First-principles data

Within DFT (r2SCAN), orthorhombic WHfO4 (Cmmm) (-1.5% biaxial strain in the (001) plane, other dimensions held) is found to have a calculated band gap of 0.00 eV. monoclinic KH2PO3Te (Cm) was studied in WC, where its calculated minimum direct energy gap equals 3.068 eV. orthorhombic MoNb5N6 (Amm2) (+2% uniaxial strain along [010]) was studied in DFT-LDA, where its density of states within about 0.4 eV of the Fermi energy equals 0.247 states/eV per atom. Al2AsSb (R3m) was studied in PET-MAD-S 1.6 (machine-learned potential), where its isotropic shear modulus μ (Hill approximation) equals 32.96 GPa, its VRH-averaged elastic modulus E equals 83.14 GPa, its stiffness matrix element C11 equals 105.4 GPa, its stiffness matrix element C12 equals 36.33 GPa, its stiffness matrix element C13 equals 29.87 GPa and its stiffness matrix element C33 equals 119.9 GPa. HfWN2 (P-6) was studied in DFT (PBEsol) (remark: without LO-TO splitting), where its maximum zone-center phonon frequency (no LO-TO splitting) equals 724 cm-1. wurtzite GaP was studied in DFT (PBE), where its a equals 3.880 angstrom, its cell parameter along the c axis equals 6.393 angstrom, its density equals 4.012 g/cm³, its average distance from each atom to its closest neighbor equals 2.381 angstrom, its shortest Ga–neighbor distance in the first coordination shell equals 2.381 angstrom and its d_max from Ga to its first coordination shell equals 2.391 angstrom. As measured, GaP (F-43m) has a density of 4.13 g/cm³ (theoretical density). As measured, GaP (P63mc) has a = 3.842, c = 6.335 Å (nanostructure, synchrotron X-ray diffraction). Within r2SCAN+rVV10, tetragonal SnHf2Pb3O9 (P4mm) is found to have an electron band mass of 0.33 m_0. rhombohedral AlLu2ScO6 (R3) was studied in DFT (PBE), where its formation energy equals -3.44 eV atom⁻¹. Within DFT (PBEsol), a sheet of LuLaTe6 (-2.4% biaxial strain in its plane) is found to have an average distance from each atom to its closest neighbor of 3.053 angstrom, a vertical height h between the lowest and highest atoms of 9.322 angstrom, a shortest Te–neighbor distance in the first coordination shell of 2.972 angstrom and a d_max from Te to its first coordination shell of 3.354 angstrom. Within PBE+D3, Te-I (at 8 GPa) (remark: doubtful: it relaxed to a cell whose proportions differ from the given one's by over 8%) is found to have a calculated band gap of 0.00 eV. When Te (P3221) at ambient pressure is measured, the band gap is 0.33 eV. Within DFT (PBE), orthorhombic Ni3PtCo2Fe2 (Pmm2) (-0.8% uniaxial strain along [100]) is found to have a net spin moment of 1.42 μ_B/atom. rhombohedral SnCdSb2 (R3m) (-1.5% biaxial strain in the (0001) plane) was studied in SevenNet-l3i5 (machine-learned potential), where its strain energy E_s equals 2.217 meV/atom and its average in-plane stress (tensile positive) equals -0.657 GPa. chalcopyrite InAgS2 was studied in HSE06@PBE, where its calculated minimum direct energy gap equals 1.432 eV. Experimentally, it has a band gap of 1.9 eV (chalcopyrite, direct, at unspecified low temperature, electroreflectance). trigonal ordered MoS0.25Te1.75 (P3m1) (-1.2% biaxial strain in the (0001) plane) was studied in rev-vdW-DF2 (remark: doubtful: the gap is so narrow that the bands may be crossed or inverted), where its calculated band gap equals 0.14 eV. cubic NiCoSi (F-43m) was studied in rSCAN, where its density of states within about 0.2 eV of the Fermi energy equals 1.189 states/eV per atom, its average Fermi velocity equals 2.478 10⁵ m/s, its spin polarisation in the vicinity of the Fermi level equals -65.02 % and its maximum local spin moment equals 1.640 μ_B. tetragonal LiSbSe2 (I4_1/amd) (-1.5% biaxial strain in the (100) plane) was studied in HSEsol, where its calculated band gap equals 0.00 eV.